DFT results

With GGA-PBE, we obtain for orthorhombic perovskite ScAlO<sub>3</sub> (+2.4% (001) biaxial strain) a maximum distance from Al to its first-shell neighbors of 1.982 Å and an ε<sub>⊥</sub> (normal to the (001) plane) of -1.561 %.

Calculations on TaMoN<sub>2</sub> in P-6m2 with GGA-PBE yield a near-Fermi-level density of states (DOS, window half-width ≈ 0.2 eV) of 0.408 states/eV per atom.

Calculations on Pb<sub>2</sub>Ga<sub>2</sub>Te<sub>5</sub> in P-3m1 (-2% (11-20) biaxial strain) with rev-vdW-DF2 yield a near-Fermi-level density of states (DOS, window half-width ≈ 0.2 eV) of 0.408 states/eV per atom, a strain energy E<sub>s</sub> of 2.435 meV atom⁻¹ and an average of the two in-plane principal stresses (tension taken as positive) of -0.731 GPa.

With GGA-PBE, we obtain for Rb2Sn2H5Br in P4/mmm (on the lattice of Rb2Pb2H5Br) an average nearest-neighbor distance of 2.509 Å and a ⟨d⟩ from the Sn site to its 5 NNs of 2.285 Å.

Calculations on TaWNi<sub>6</sub> in P-6m2 (-2.4% biaxial (0001) strain at constant perpendicular cell length) with r2SCAN meta-GGA yield a near-Fermi-level density of states (DOS, window half-width ≈ 0.2 eV) of 0.467 states/eV per atom, a strain energy E<sub>s</sub> of 28.93 meV atom⁻¹ and an average of the two in-plane principal stresses (tension taken as positive) of -17.20 GPa.

Calculations on fluorite-type ScH<sub>2</sub> (+3% (001) biaxial strain) with GGA-PBEsol yield a volume of 9.1 Å3/atom. In the lab, unstrained ScH2 (Fm-3m) shows a volume of 9.12 Å³/atom (diffraction).

With r2SCAN+D3(BJ), we obtain for ordered Rb<sub>0.6</sub>Na<sub>0.4</sub>Br in I4/mmm (+3% (001) biaxial strain) a volume of 37.2 Å3/atom.

With DFT-LDA, we obtain for CdMgSSe in R3m a lowest zone-centre optic mode frequency (negative when imaginary) of 46.01 cm⁻¹.